Q: What does r²SCANh give for EuCdGeSe4 (space group Ama2, no. 40)?
A: The length of lattice vector a is 10.805 Å, the cell length b is 10.701 Å and the lattice constant c is 6.707 Å.
In the lab, EuCdGeSe4 (Ama2) shows a = 10.752, b = 10.627, c = 6.674 Å (293 K, X-ray diffraction, on the paper's own axes).

Q: What does PBE0 give for alpha-SrAl2O4 (on the r2SCAN structure)?
A: The computed electronic band gap is 6.69 eV.
When it is measured, the band gap is 6.5 eV.

Q: What does HSE give for AgBiP2Se6 (space group R-3, no. 148)?
A: The length of lattice vector a is 6.710 Å and the lattice constant c is 44.077 Å.
When it is measured, a = 6.652, c = 39.615 Å (single crystal, 298 K, single-crystal X-ray diffraction).

Q: What does B3LYP give for Pt2Al3 (space group P-3m1, no. 164)?
A: The enthalpy of formation is -1.25 eV/atom.
Measurements on it find a formation enthalpy of -475 kJ/mol, or -0.9846 eV/atom (quoted from the de Boer and Pretorius compilations).

Q: What does MS2 give for AlOCl (space group Pmmn, no. 59)?
A: The computed direct band gap is 6.83 eV.

Task: estimate the GGA-PBEsol result for EuIrGe3 (space group I4mm, no. 107).
Answer: compression modulus 105 GPa
Experimentally, EuIrGe3 (I4mm) has a bulk modulus of 100 GPa (powder, 295 K, synchrotron XRD to 38 GPa in neon).

Q: What does LAK give for SbSeI (space group Pnma, no. 62)?
A: The cell volume per atom is 35.9 Å3/atom.
Experimentally, it has a volume of 31.15 Å³/atom (diffraction).

Task: estimate the GGA-PBEsol result for rock-salt TaN.
Answer: length of lattice vector a 4.376 Å
In experiments on TaN (Fm-3m), a = 4.336 Å (δ, NaCl type, 298 K).